Formula, Symmetry, Case, Theory, Volume [Å3/atom], observed
Ge-III, -, -, GFN1-xTB (tight binding), 22.4, volume 20.45 Å³/atom (diffraction)
Sr2TaNO3, #71, -, DFT-HSE06, 14.7, -
fcc Ar, Fm-3m, -, PBEsol+D3(BJ)-ATM+SOC, 40.6, -
CaNiPH, #186, -, MS0, 15.1, -
SnTe, #221, -, DFT-PBEsol, 27.6, SnTe (Fm-3m): volume 31.55 Å³/atom (diffraction)
δ′-NbN, -, -1.5% uniaxial strain along [11-20], DFT-PBEsol, 10.4, unstrained NbN (P63/mmc): volume 10.55 Å³/atom (diffraction)
Zn7Al3, C2/m, -, DFT-r2SCAN, 15.0, -
Au2ZnIn3, #224, -, rSCAN, 22.3, -